{"compound": "cubic Gd₂Mg₂CuAg₃", "space_group": "#224", "method": "PBE", "atomic volume [A^3/atom]": 21.4}
{"compound": "tetragonal Ca₂Lu₂Si₂O", "space_group": "#139", "method": "r²SCAN", "atomic volume [A^3/atom]": 22.2}
{"compound": "rhombohedral potassium azide", "space_group": "#166", "method": "PBEsol", "atomic volume [A^3/atom]": 20.2, "experiment": "KN3 (I4/mcm): volume 16.62 Å³/atom (diffraction)"}
{"compound": "tetragonal Pt₅Ga₂", "space_group": "#123", "method": "PBE", "atomic volume [A^3/atom]": 16.2}
{"compound": "tetragonal Ag₄PbSnTe₄", "space_group": "#99", "method": "HSEsol", "atomic volume [A^3/atom]": 25.9}
{"compound": "cubic HfSnF₆", "space_group": "#225", "method": "r²SCAN", "atomic volume [A^3/atom]": 21.3}
{"compound": "rhombohedral barium hexafluorozirconate", "space_group": "#166", "method": "r²SCAN", "atomic volume [A^3/atom]": 15.5, "experiment": "BaZrF6 (Cmme): volume 15.02 Å³/atom (293 K, diffraction)"}
{"compound": "tetragonal Mg₂Zn₅Te₇", "space_group": "#119", "method": "r²SCAN", "atomic volume [A^3/atom]": 30.0}
{"compound": "hexagonal RbPbIO₆", "space_group": "#182", "method": "r²SCAN+rVV10", "atomic volume [A^3/atom]": 17.6}
{"compound": "tetragonal zinc arsenide", "space_group": "#115", "system": "no spin", "method": "HSE06", "atomic volume [A^3/atom]": 20.4, "experiment": "Zn3As2 (Pn-3m): volume 19.61 Å³/atom (diffraction)"}
{"compound": "rhombohedral Tc₂OsRh₂", "space_group": "#160", "method": "r²SCAN", "atomic volume [A^3/atom]": 13.9}
{"compound": "monoclinic Na₂CoFeO₄", "space_group": "#10", "method": "r²SCAN", "atomic volume [A^3/atom]": 9.9}
{"compound": "monoclinic Sr₂MnOsO₆", "space_group": "#12", "method": "r²SCAN", "atomic volume [A^3/atom]": 12.0}
{"compound": "monoclinic SrGeRuO₅", "space_group": "#15", "method": "r²SCAN", "atomic volume [A^3/atom]": 12.8}
{"compound": "Mg3As2Cl12", "space_group": "P3", "method": "r²SCAN+rVV10", "atomic volume [A^3/atom]": 26.2}
{"compound": "tetragonal La₃NiSb₄Te₂", "space_group": "#129", "method": "r²SCAN", "atomic volume [A^3/atom]": 28.9}
{"compound": "orthorhombic FeF₅", "space_group": "#63", "method": "r²SCAN+U", "atomic volume [A^3/atom]": 14.6}
{"compound": "Th13Co8Au6Pb13", "space_group": "R3", "method": "r²SCAN", "atomic volume [A^3/atom]": 25.4}
{"compound": "orthorhombic Li₇ONTe", "space_group": "#46", "method": "r²SCAN", "atomic volume [A^3/atom]": 12.4}
{"compound": "SmLuO3", "space_group": "Pnma", "method": "PBE", "atomic volume [A^3/atom]": 14.2}
{"compound": "Re2Os5B4", "space_group": "R3m", "method": "PBE", "atomic volume [A^3/atom]": 11.6}
{"compound": "rhombohedral Cs₃RbSrCl₆", "space_group": "#167", "method": "r²SCAN+rVV10", "atomic volume [A^3/atom]": 36.3}
{"compound": "cubic TiMnIr₂", "space_group": "#225", "method": "r²SCAN+rVV10", "atomic volume [A^3/atom]": 14.3}
{"compound": "rhombohedral MnPoBr₆", "space_group": "#148", "method": "r²SCAN+U+rVV10", "atomic volume [A^3/atom]": 33.8}